Calculated properties

GGA-PBE gives the (111) surface of diamond cubic Si (Fd-3m) (15.7 Å film, hydrogen-capped) an electron affinity of 3.87 eV.

PET-OMat-S (machine-learned potential) predicts that a neutral niobium vacancy defect in MoNbN2 (P-6m2) (supercell size: 36 atoms, reference: pure elements) has a defect formation energy of -0.34 eV.

HSE06@PBE gives a free-standing 2D crystal of ordered AlSe0.5S0.5 (P-3m1) (2-layer stack) a calculated band gap of 2.40 eV.

HSE gives the (110) surface of zinc-blende BP (F-43m) (6.4 Å film) an ionization potential (IP) of 6.25 eV.

GGA-PBE predicts that a (111)-oriented Co3Cu surface (Pm-3m) (thickness t = 4.1 Å) has a work function of 5.00 eV.

GGA-PBE gives MnFeIn4O8 (F-43m) (remark: not the ground state; doubtful: it includes the strain energy of another functional's geometry) an E_form of -1.50 eV atom⁻¹.

GGA-PBE gives W3Ge2Si4 (I4/mmm) a lattice parameter a of 3.269 Å and a lattice parameter c of 24.03 Å.

r2SCAN+rVV10 predicts that a neutral zirconium vacancy defect in TiZrS2Se2 (P-3m1) (simulation box of 24 atoms) has an average outward displacement of the defect's nearest neighbors of -0.020 Å and a maximum host-atom displacement Δr_max of 0.020 Å.

r2SCAN+rVV10 gives gold at the manganese position in Rb2MnS2 (Ibam) (1 of 6 replaced) (remark: not the ground state; doubtful: it includes the strain energy of another functional's geometry) a substitution energy E_sub of 2.39 eV.

PBE+D3(BJ) predicts that a free-standing 2D crystal of WMo2S2Se4 (Cm) (1 ML) has a cleaving energy of 0.55 J m⁻².

HSE gives a (001)-oriented rock salt PbTe surface (thickness t = 16.4 Å) an electron affinity of 3.65 eV. In experiments on PbTe (Fm-3m), the electron affinity is 4.6 eV (photoemission).

HSE predicts that a neutral chlorine vacancy defect (site 1 of 3) in Cs5RbCl6 (P-3m1) (simulation box of 36 atoms) has a calculated largest energy gap near the Fermi level of 4.988 eV, a calculated E_LUMO − E_HOMO of 0.485 eV and a max. atomic spin moment ms of 0.018 μ_B.

GGA-PBE predicts that Ta2VN3 (P-62m) (remark: doubtful: it includes the strain energy of another functional's geometry) has an E_form of -1.21 eV atom⁻¹.

GGA-PBEsol predicts that a (010)-oriented RbYCdAs2 surface (Cmc21) (thickness t = 15.0 Å) has an avg. NN distance rNN of 2.816 Å, a distance between the top and bottom atomic planes of the slab of 13.70 Å and a minimum atomic pair distance r_min of 2.616 Å.

GGA-PBE predicts that neutral antisite tin on the germanium sublattice in GeSiCSn (P3m1) (supercell size: 36 atoms, reference: pure elements) has a defect formation energy of 0.96 eV.

LDA gives magnesium at the sodium position (site 1 of 3) in Na5ReO6 (C2/m) (dopant: Mg, 6.67%) (remark: doubtful: a missing or small moment may come from starting with too little spin, or none) a total magnetic moment per cell of 0.000 μ_B and a max. atomic spin moment ms of 0.000 μ_B.

PET-OMat-S (machine-learned potential) gives Cr2Te3 (R-3) a stiffness matrix element C44 of 31.87 GPa.

GGA-PBEsol predicts that a (11-20)-oriented YLuO3 surface (P63/mmc) (thickness t = 7.3 Å) has an electron affinity of 1.84 eV.

GGA-PBE gives the (11-20) surface of MoPH (P-6m2) (7.6 Å film) a distance between the top and bottom atomic planes of the slab of 6.709 Å and a minimum atomic pair distance r_min of 1.741 Å.

LDA predicts that the neutral hydrogen interstitial in rock salt HfC (Fm-3m) (simulation box of 32 atoms) has a mean density of states in a window of roughly ±0.4 eV centred on EF of 0.147 states/eV per atom.

r2SCAN+D3(BJ) predicts that a free-standing 2D crystal of Sn2GeSe6 (C2/m) (1 ML) has an ionization potential (IP) of 6.13 eV.

GGA-PBE gives AlInSb2 (P-4m2) a calculated band gap of 0.26 eV.

LDA predicts that Mg4AsBr3Cl2 (P-62m) has a compression modulus of 39 GPa.

revPBE predicts that Si3Ge (Imm2) has a calculated largest energy gap near the Fermi level of 0.347 eV and a calculated E_LUMO − E_HOMO of 0.347 eV.